{"compound": "In₅AlP₆", "space_group": "P4̄m2, No. 115", "method": "GGA-PBE", "lattice constant a [Å]": 4.159, "lattice constant c [Å]": 17.66}
{"compound": "K₃SbS₄ (potassium tetrathioantimonate)", "space_group": "I4̄3m, No. 217", "method": "GGA-PBEsol", "lattice constant a [Å]": 7.670, "density [g/cm³]": 2.703, "mean distance to the nearest neighbour [Å]": 2.654, "shortest distance between two atoms [Å]": 2.365}
{"compound": "CaCu5-type SrCu₅", "space_group": "P6/mmm, No. 191", "system": "Zr_{Sr}, 16.7% Zr", "method": "GGA-PBEsol", "lattice constant a [Å]": 5.097, "lattice constant c [Å]": 3.989, "mean distance from the doped site to its 18 nearest neighbours [Å]": 3.055, "change in volume per atom [%]": -2.327}
{"compound": "GaAl₃B₂N₆", "space_group": "Cm, No. 8", "method": "GGA-PBEsol", "lattice constant a [Å]": 10.88, "lattice constant b [Å]": 2.929, "lattice constant c [Å]": 6.978}
{"compound": "YGe₃", "space_group": "C2/c, No. 15", "method": "r²SCAN", "lattice constant a [Å]": 4.010, "lattice constant b [Å]": 21.09, "lattice constant c [Å]": 3.911}
{"compound": "ScSb3Se4Te2", "space_group": "Cm", "method": "PBE+D3(BJ)", "lattice constant a [Å]": 7.009, "lattice constant b [Å]": 4.046, "lattice constant c [Å]": 19.27}
{"compound": "Mg2Hg2SeTe3", "space_group": "Pmm2", "system": "Sb substituting for Te (site 2 of 2), 8.33% Sb", "method": "GGA-PBE", "lattice constant a [Å]": 4.551, "lattice constant b [Å]": 9.213, "lattice constant c [Å]": 6.434, "mean distance from the doped site to its 4 nearest neighbours [Å]": 2.779, "change in volume per atom [%]": -0.139}
{"compound": "InMnO₃", "space_group": "P6₃/mmc, No. 194", "method": "GGA-PBEsol", "remark": "not the ground state", "lattice constant a [Å]": 3.360, "lattice constant c [Å]": 11.75}
{"compound": "CoNiGeSi", "space_group": "Pmm2", "method": "r²SCAN", "lattice constant a [Å]": 2.964, "lattice constant b [Å]": 3.360, "lattice constant c [Å]": 4.764, "density [g/cm³]": 7.643, "mean distance to the nearest neighbour [Å]": 2.347, "shortest distance between two atoms [Å]": 2.325}
{"compound": "Ge₃Sc₂Se₃Te₃", "space_group": "P1̄, No. 2", "system": "S_{Se} (6-fold site), 1 in 9", "method": "GGA-PBEsol", "lattice constant a [Å]": 5.614, "lattice constant b [Å]": 6.971, "lattice constant c [Å]": 7.941, "mean distance from the doped site to its 6 nearest neighbours [Å]": 2.776, "change in volume per atom [%]": -0.690}
{"compound": "HfZr₂TiN₄", "space_group": "P2/m, No. 10", "method": "r²SCAN", "lattice constant a [Å]": 5.488, "lattice constant b [Å]": 3.181, "lattice constant c [Å]": 5.514, "β of the conventional cell [°]": 109.5}
{"compound": "HfTiSi₂", "space_group": "Pmc2₁, No. 26", "method": "GGA-PBEsol", "lattice constant a [Å]": 3.691, "lattice constant b [Å]": 5.100, "lattice constant c [Å]": 6.672, "density [g/cm³]": 7.473, "mean distance to the nearest neighbour [Å]": 2.517, "shortest distance between two atoms [Å]": 2.415}
{"compound": "HfZrS₃Se", "space_group": "P3m1, No. 156", "method": "PBE+D3(BJ)", "lattice constant a [Å]": 3.643, "lattice constant c [Å]": 11.63}
{"compound": "Ba₃SrH₆N₂Se₁₂", "space_group": "P6̄, No. 174", "method": "r²SCAN", "lattice constant a [Å]": 8.554, "lattice constant c [Å]": 9.091}
{"compound": "Zr₂Ti₃N₅", "space_group": "I4/mmm, No. 139", "system": "C_{N} (next to 1 Ti and 5 Zr), 20% C", "method": "r²SCAN", "lattice constant a [Å]": 3.145, "lattice constant c [Å]": 21.96, "mean distance from the doped site to its 6 nearest neighbours [Å]": 2.245, "change in volume per atom [%]": 1.721}
{"compound": "MnFe₃Ni₂", "space_group": "P4/mmm, No. 123", "system": "Cu_{Ni}, 25% Cu", "method": "GGA-PBEsol", "remark": "doubtful", "lattice constant a [Å]": 2.452, "lattice constant c [Å]": 10.67, "mean distance from the doped site to its 12 nearest neighbours [Å]": 2.498, "change in volume per atom [%]": 0.898}
{"compound": "LaNiSnH₂", "space_group": "P6₃/mmc, No. 194", "method": "GGA-PBE", "lattice constant a [Å]": 4.444, "lattice constant c [Å]": 8.731, "density [g/cm³]": 7.080, "mean distance to the nearest neighbour [Å]": 1.999, "shortest distance between two atoms [Å]": 1.599}
{"compound": "In₃GaAs₄", "space_group": "P4̄3m, No. 215", "system": "Sn_{Ga}, 1 in 4", "method": "GGA-PBE", "lattice constant a [Å]": 6.124, "mean distance from the doped site to its 4 nearest neighbours [Å]": 2.713, "change in volume per atom [%]": 2.171}
{"compound": "Ta2NiS5", "space_group": "Cmcm", "method": "PBE+D3(BJ)", "lattice constant a [Å]": 3.365, "lattice constant b [Å]": 11.99, "lattice constant c [Å]": 15.01, "expt.": "a = 3.415, b = 12.146, c = 15.097 Å (orthorhombic, earlier experimental structure determination, on the paper's own axes)"}
{"compound": "TiTaC₂", "space_group": "R3̄m, No. 166", "system": "Zr_{Ta}, 1 in 8", "method": "GGA-PBEsol", "lattice constant a [Å]": 3.108, "lattice constant c [Å]": 30.26, "mean distance from the doped site to its 6 nearest neighbours [Å]": 2.252, "change in volume per atom [%]": 0.917}
{"compound": "Ta₂W₂CN₃", "space_group": "P3m1, No. 156", "system": "P_{N} (next to 6 W), 1 in 12", "method": "GGA-PBEsol", "lattice constant a [Å]": 2.937, "lattice constant c [Å]": 11.48, "mean distance from the doped site to its 6 nearest neighbours [Å]": 2.311, "change in volume per atom [%]": 2.759}
{"compound": "MnPd₄Zn", "space_group": "P2₁/m, No. 11", "method": "GGA-PBE", "remark": "not the ground state", "lattice constant a [Å]": 5.434, "lattice constant b [Å]": 4.150, "lattice constant c [Å]": 7.972, "density [g/cm³]": 10.10, "mean distance to the nearest neighbour [Å]": 2.622, "β of the conventional cell [°]": 92.37}
{"compound": "MgZn₃O₄", "space_group": "I4̄2m, No. 121", "system": "Al_{Zn} (site 2 of 2), 1 in 12", "method": "GGA-PBE", "lattice constant a [Å]": 4.623, "lattice constant c [Å]": 9.213, "mean distance from the doped site to its 4 nearest neighbours [Å]": 1.815, "change in volume per atom [%]": -0.169}
{"compound": "Al₄PAs₃", "space_group": "Amm2, No. 38", "method": "r²SCAN", "lattice constant a [Å]": 3.979, "lattice constant b [Å]": 7.958, "lattice constant c [Å]": 11.25}
{"compound": "Li₂MnCoAs₂", "space_group": "P4̄m2, No. 115", "system": "Ga_{Li}, 1 in 8", "method": "GGA-PBE", "remark": "doubtful", "lattice constant a [Å]": 3.832, "lattice constant c [Å]": 6.144, "mean distance from the doped site to its 9 nearest neighbours [Å]": 2.733, "change in volume per atom [%]": -0.070}
{"compound": "LaAuSn", "space_group": "P6₃mc, No. 186", "system": "Li_{Au}, under +1.2% of biaxial strain in the (0001) plane, 25% Li", "method": "GGA-PBEsol", "lattice constant a [Å]": 4.810, "lattice constant c [Å]": 7.646, "mean distance from the doped site to its 7 nearest neighbours [Å]": 3.066, "change in volume per atom [%]": 0.171}
{"compound": "TaNbC₂", "space_group": "R3̄m, No. 166", "method": "GGA-PBEsol", "lattice constant a [Å]": 3.143, "lattice constant c [Å]": 15.41}
{"compound": "In3GaTeSe3", "space_group": "P3m1", "system": "Si substituting for In (next to 1 In and 3 Se), 8.33% Si", "method": "r2SCAN+D3(BJ)", "lattice constant a [Å]": 4.029, "lattice constant c [Å]": 16.85, "mean distance from the doped site to its 4 nearest neighbours [Å]": 2.421, "change in volume per atom [%]": -0.698}
{"compound": "Al2TaNbN4O2", "space_group": "P1", "method": "GGA-PBE", "lattice constant a [Å]": 5.452, "lattice constant b [Å]": 5.833, "lattice constant c [Å]": 5.841}
{"compound": "CaPbTe₂", "space_group": "R3̄m, No. 166", "method": "GGA-PBEsol", "lattice constant a [Å]": 4.507, "lattice constant c [Å]": 22.26, "density [g/cm³]": 6.391, "mean distance to the nearest neighbour [Å]": 3.180, "shortest distance between two atoms [Å]": 3.163}
{"compound": "IrCu₂Al₃", "space_group": "C2/m, No. 12", "system": "Cd_{Al} (14-fold site), 1 in 12", "method": "GGA-PBEsol", "lattice constant a [Å]": 4.214, "lattice constant b [Å]": 12.66, "lattice constant c [Å]": 2.989, "mean distance from the doped site to its 14 nearest neighbours [Å]": 2.813, "change in volume per atom [%]": 1.725}
{"compound": "HfGeO₄ (hafnium germanate)", "space_group": "F4̄3m, No. 216", "method": "GGA-PBE", "lattice constant a [Å]": 8.510, "density [g/cm³]": 3.396}